DFT results

Compound	Symmetry	System	Method	Result	experiment
tetragonal ditantalum silicide (Ta₂Si)	I4/mcm	(101) face, film thickness 7.9 Å	DFT (PBE)	density of states within about 0.2 eV of the Fermi level 0.835 states/eV per atom	-
TiWNi4	C2/m	(100) surface, 3.9 Å film	DFT (PBE)	surface energy 2.45 J/m²	-
hexagonal lead iodide (PbI₂)	P6₃mc	2D sheet, 4-layer-thick film	HSE06@PBE	calculated band gap 2.90 eV	bulk PbI2 (4-layer polytype, P63mc): band gap 2.56 eV (4.2 K)
BaNi2As2	C2/m	(001) surface, 3.9 Å film	DFT (PBE)	mean distance to the nearest neighbour 2.463 Å; distance between the film's outermost nuclei 2.811 Å; shortest distance between two atoms 2.289 Å	-